First-principles data

[HSE06] Mg2Cd5STe6 [No. 8], uniaxial strain ∥ [010]: +2%, transverse dimensions constant: calculated bandgap energy = 1.75 eV
[r2SCAN+D3(BJ)] TiV3In2Ge2 [No. 156]: formation energy per atom = 0.08 eV atom⁻¹
[r²SCAN] AgGaTe2 [No. 115]: cell volume per atom = 30.7 Å^3/atom [experiment: AgGaTe2 (I-42d): volume 29.51 Å³/atom (diffraction)]
[PBEsol] RuIr2Si2 [No. 164]: cell volume per atom = 13.9 Å^3/atom
[PBEsol] CoNi3Se4 [P-43m], -1% biaxial strain in the (110) plane: cell volume per atom = 17.5 Å^3/atom
[BLYP] HfFe6Ge6 [No. 191], biaxial ε∥ = -2.4%, (10-10) plane: magnetic moment = 0.56 μB per atom
[LDA] Tl2LiAlH6 [No. 225]: calculated bandgap energy = 0.50 eV
[vdW-DF3-opt2] BaAg2Si [No. 194] (remark: doubtful: it includes the strain energy of another functional's geometry): formation energy per atom = -0.18 eV atom⁻¹